Computed values

formula	space group	system	measured	functional	remark	result
Mg2ZnO3	P-3m1	+1.5% biaxial strain in the (0001) plane	-	DFT (PBEsol)	without LO-TO splitting	highest phonon wavenumber at q = 0 (without LO–TO splitting) 598 cm⁻¹
PbLa3N	Pm-3m, cubic	pressurized to 1 GPa	-	PBE+D3	-	average volume per atom 26 Å3/atom
Zr5HfN6	P-6m2, hexagonal	-	-	PET-OMat-S (machine-learned potential)	-	elastic constant C44 111.6 GPa
HfZrSe4	P-4m2	at 3 GPa	-	WC	-	theoretical minimum direct energy gap 0.323 eV
L21 SnCuNi2	-	-	a = 5.932 Å (diffraction)	DFT (PBEsol)	-	density ρ 9.718 g/cm3; mean nearest-neighbour distance 2.552 angstrom; cell length a 5.895 angstrom; average of the 8 shortest interatomic distances from the Cu site 2.552 angstrom
Hf4CN3	Pm-3m	+1% biaxial strain in the (001) plane, other dimensions held	-	r2SCAN meta-GGA	-	mean density of states in a window of roughly ±0.2 eV centred on E_F 0.263 states/eV per atom; E_strained − E_unstrained 4.831 meV/atom; ⟨σ_∥⟩ (tension positive) 6.771 GPa
Ru3FeNi4	R-3m, rhombohedral	pressurized to 7.5 GPa	-	RPBE	-	theoretical band-gap energy 0.0 eV
MoN	P63/mmc	-0.8% biaxial strain in the (0001) plane	-	optB88-vdW	-	mean density of states in a window of roughly ±0.2 eV centred on E_F 0.379 states/eV per atom
Al2InP3	Pmm2, orthorhombic	biaxial ε_∥ = -1.2%, (010) plane	-	DFT (PBE)	without LO-TO splitting	highest phonon wavenumber at q = 0 (without LO–TO splitting) 440 cm⁻¹
GeSi7	Pm	-1.2% uniaxial strain along [001]	-	GFN1-xTB (tight binding)	-	average volume per atom 22 Å3/atom
TaNb5As2P4	Imm2	-	-	SevenNet-l3i5 (machine-learned potential)	-	K_0 181 GPa
CoAu2InSn	P3m1	-	-	DFT (PBE)	-	mean density of states in a window of roughly ±0.2 eV centred on E_F 0.889 states/eV per atom; DOS spin polarization near E_F -55.34 %; highest spin magnetic moment among all atomic sites 1.641 Bohr magnetons